First-principles data

Task: estimate the SevenNet-l3i5 (machine-learned potential) result for W3MoO12 in I4mm (-1.2% biaxial strain in the (001) plane).
Answer: cell volume per atom 14.3 Å^3/atom

Q: What does DFT-LDA give for Ge2SeTe in P4/mmm (at 1.5 GPa)?
A: The cell volume per atom is 22.8 Å^3/atom.

Q: What does DFT (PBE) give for Cd8S2Se3Te3 in Pmm2, orthorhombic?
A: The density of electronic states g(E) within roughly 0.4 eV on either side of the Fermi level is 0.148 states/eV per atom.

Task: estimate the rSCAN result for RuSi2 in Fm-3m, cubic (lattice parameters set to CoSi2 values).
Answer: density of electronic states g(E) within roughly 0.2 eV on either side of the Fermi level 0.558 states/eV per atom and average Fermi velocity 6.808 10⁵ m/s

Q: What does MACE-MPA-0 (machine-learned potential) give for KPdS6I in P312, trigonal?
A: The arithmetic mean of the Voigt and Reuss shear moduli is 3.72 GPa, the polycrystalline Young's modulus (Hill) is 10.46 GPa, the elastic modulus C11 is 29.60 GPa, the elastic modulus C12 is 22.00 GPa, the elastic modulus C13 is 12.43 GPa and the elastic modulus C33 is 19.92 GPa.

Q: What does MACE-MPA-0 (machine-learned potential) give for SnO2 in P3221, trigonal?
A: The elastic modulus C44 is 5.05 GPa, the Poisson's ratio from the Hill-averaged bulk and shear moduli is 0.176, the polycrystalline longitudinal sound velocity is 1.607 km/s, the S-wave velocity of the polycrystalline material is 1.008 km/s and the elastic-constant Debye temperature TD is 123.1 K.
In experiments on SnO2 (P42/mnm), the Poisson's ratio is 0.29 (single crystal, Voigt-Reuss-Hill average of ultrasonic elastic constants) and the Debye temperature is 555 K (single crystal, from elastic constants, from ultrasonic elastic constants). In experiments on SnO2 (rutile, P42/mnm), the longitudinal speed of sound is 7.02 km/s and the transverse speed of sound is 3.818 km/s (298 K, Hill average from single-crystal constants, ultrasonic pulse).

Q: What does r2SCAN meta-GGA give for GeSi2N4 in R3m, rhombohedral?
A: The mean clamped-ion dielectric constant is 5.347.

Task: estimate the rev-vdW-DF2 result for MgGeO2 in P4mm.
Answer: electron effective mass 0.57 m_0

Task: estimate the SevenNet-0 (machine-learned potential) result for TaNbW2 in F-43m, cubic.
Answer: arithmetic mean of the Voigt and Reuss shear moduli 40.83 GPa, polycrystalline Young's modulus (Hill) 116.7 GPa, elastic modulus C11 320.9 GPa, elastic modulus C12 251.9 GPa, elastic modulus C44 45.72 GPa and Poisson's ratio from the Hill-averaged bulk and shear moduli 0.429

Task: estimate the GW (G₀W₀@PBE) result for cubic SrTiO3 (P = 7.5 GPa).
Answer: calculated energy gap 3.43 eV
As measured, SrTiO3 (cubic perovskite, Pm-3m) at ambient pressure has a band gap of 3.2 eV.

Task: estimate the TPSS result for SnSi3Ge4 in I212121 (remark: doubtful: it includes the strain energy of another functional's geometry).
Answer: E_f 0.07 eV/atom

Q: What does DFT (PBE) give for In2Ga2SeTe3 in Fmm2, orthorhombic (P = 4.5 GPa)?
A: The maximum first-shell bond length around gallium is 2.663 Å and the change in cell volume is -13.57 %.

Q: What does DFT (PBE) give for Ag2InGaTe4 in Fmm2, orthorhombic?
A: The energy difference ΔE with respect to the I-4 ordered configuration is 14.78 meV per atom.

Task: estimate the DFT (PBEsol) result for Lu3AlN in Pm-3m, cubic.
Answer: cell volume per atom 19.2 Å^3/atom

Task: estimate the PET-OMat-S (machine-learned potential) result for RhCo4 in R-3m, rhombohedral.
Answer: cell volume per atom 11.7 Å^3/atom

Task: estimate the DFT (PBE) result for MgZn3Se4 in Pm-3m, cubic (remark: without LO-TO splitting).
Answer: highest-frequency Γ mode without LO–TO splitting 252 cm^-1